| Compound | Symmetry | Case | measured | Theory | Electron affinity [eV] |
|---|---|---|---|---|---|
| SrTiO₃ (strontium titanate) | R-3 | (11-20) slab, 8.0 Å film | SrTiO3 (Pm-3m): electron affinity 3.9 eV | rev-vdW-DF2 | 2.38 |
| AcPtI | - | free-standing 2D crystal | - | HISS | 4.16 |
| LaYO₃ (lanthanum yttrium oxide) | P6/mmm | (10-11) slab, 4.0 Å film | - | GGA-PBEsol | 1.32 |
| MgCdZnTe3 | - | (010) film, about 9 Å thick (on the ordered crystal's own axes), with S for the outermost Te | - | HISS | 3.64 |
| MoTe₂ (molybdenum ditelluride) | P-6m2 | free-standing 2D crystal, 1 layer | MoTe2 (P63/mmc): electron affinity 4.14 eV (film, 5.6 nm, UPS valence edge combined with the Tauc gap) | r2SCAN+rVV10 | 3.90 |
| HfSnPtSe6 | - | sheet | - | r²SCAN | 4.87 |
| Pb6STe5 | P-3m1 | (10-10) surface, 3.9 Å film | - | GGA-PBEsol | 4.17 |
| BiGaO₃ | R-3 | (11-20) slab, 5.2 Å film | - | r2SCAN+D3(BJ)-ATM | 3.05 |